DFT results

crystal & space group & case & functional & remark & result & lab value \\
\hline
MgHgZn2S4 & P3m1 & P3m1 order with 40% unlike pairs & r²SCAN & - & lattice parameter a 3.937 Å; c lattice constant 13.01 Å; mass per unit volume 4.599 g cm⁻³; average distance from each atom to its closest neighbor 2.378 Å & - \\
S3SeSnV & #156 & at 6 GPa & PBE+D3(BJ) & - & lattice parameter a 3.359 Å; c lattice constant 10.92 Å; mass per unit volume 5.364 g cm⁻³; average distance from each atom to its closest neighbor 2.470 Å; average V-site bond length (6 nearest neighbors) 2.422 Å & - \\
FeSb3 skutterudite & - & - & revPBE & - & net spin moment 0.25 Bohr magnetons per atom & - \\
AuCu3-type YSn3 & Pm-3m & - & GGA-PBE & doubtful & DOS near EF (about ±0.2 eV) 0.509 states/eV per atom & - \\
Ag4Cr3Mn3O12 & #22 & - & PBE+U & - & enthalpy of formation -1.42 eV atom⁻¹ & - \\
LuO7Si2Y & #5 & - & GGA-PBEsol & - & lattice parameter a 6.798 Å; cell length b 8.884 Å; c lattice constant 4.732 Å; mass per unit volume 5.130 g cm⁻³; average distance from each atom to its closest neighbor 1.740 Å; angle between the a and c axes of the conventional cell 101.9 ° & - \\
RbAgO & I4/mmm & -0.5% biaxial strain in the (100) plane & GLLB-SC & - & CBM effective mass 0.64 m₀ & - \\
ZnGa4 & P4/nbm & - & AM05 & without LO-TO splitting & highest-frequency Γ mode without LO–TO splitting 212 cm⁻¹ & - \\
ordered CuCoAs0.5Sb0.5 & #99 & - & GGA-PBE & - & DOS near EF (about ±0.2 eV) 0.763 states/eV per atom; near-EF spin polarization 18.16 %; largest atomic spin magnetic moment 0.241 μB & - \\
half-Heusler NiSbSc & #216 & - & LDA & without LO-TO splitting & highest-frequency Γ mode without LO–TO splitting 254 cm⁻¹ & - \\
CoMnPdPt & #99 & - & TPSS & - & enthalpy of formation -0.06 eV atom⁻¹ & - \\
Co2FePd & #25 & - & MACE-MPA-0 (machine-learned potential) & - & frequency of the lowest Γ-point optical mode (negative values denote imaginary frequencies) 82.50 cm⁻¹ & - \\
GeMo2Si5W & #8 & -3.6% uniaxial strain along [010] & r²SCAN & - & DOS near EF (about ±0.2 eV) 0.077 states/eV per atom; total energy per atom referenced to zero strain 26.48 meV atom⁻¹; tension-positive uniaxial stress -17.67 GPa & - \\
Bi2GeTe4 & - & free-standing 2D crystal & GGA-PBE & - & ionization potential 5.12 eV & - \\
CuGaH6K2 & #225 & at 3 GPa & GGA-PBEsol & - & DOS near EF (about ±0.2 eV) 0.106 states/eV per atom & - \\
2H-Se2W & - & - & PBE+D3(BJ) & - & lattice parameter a 3.277 Å; c lattice constant 12.77 Å; mass per unit volume 9.553 g cm⁻³; average distance from each atom to its closest neighbor 2.534 Å; minimum distance from W to its nearest neighbors 2.534 Å; distance from W to its farthest first-shell neighbor 2.534 Å & a = 3.282, c = 12.937 Å (2H), density = 9.2 g/cm³ (hexagonal, 298 K) \\
FeSn2 & #69 & +2% uniaxial strain along [001], other dimensions held & GGA-PBE & - & average distance from each atom to its closest neighbor 2.778 Å; minimum distance from Sn to its nearest neighbors 2.807 Å; distance from Sn to its farthest first-shell neighbor 3.480 Å & - \\
AsBi2O8V & #82 & +1.6% biaxial strain in the (110) plane, other dimensions held & GGA-PBEsol & doubtful & CBM effective mass 2.39 m₀ & - \\
AsI3 & #173 & on the lattice of PI3 & LDA & - & frequency of the lowest Γ-point optical mode (negative values denote imaginary frequencies) 41.15 cm⁻¹ & - \\
ordered Si0.5Ge0.5 & #166 & +1% biaxial strain in the (10-10) plane & LDA & - & total energy per atom referenced to zero strain 2.411 meV atom⁻¹; direction-averaged in-plane stress σip (positive for tension) 1.826 GPa & - \\
RbBF4 & P4/mbm & - & LDA & doubtful: it relaxed to a cell whose proportions differ from the given one's by over 8% & enthalpy of formation -2.69 eV atom⁻¹ & RbBF4 (Pnma): formation enthalpy = -1880 kJ/mol (298.15 K, National Bureau of Standards critical evaluation of thermochemical measurements) \\
InGaAsSb & R3m & +2% uniaxial strain along [0001] & PET-OMat-S (machine-learned potential) & - & total energy per atom referenced to zero strain 2.889 meV atom⁻¹; tension-positive uniaxial stress 1.502 GPa & - \\
wittichenite BiCu3S3 & - & -3.6% biaxial strain in the (100) plane & PET-OMAD-S+D3(BJ) (machine-learned potential) & - & mean atomic volume 16.4 Å³/atom & unstrained BiCu3S3 (P212121): volume = 19.26 Å³/atom (diffraction) \\
HfO4Si & #186 & - & GGA-PBE & - & mean atomic volume 23.3 Å³/atom & HfO4Si (I41/amd): volume = 10.73 Å³/atom (diffraction) \\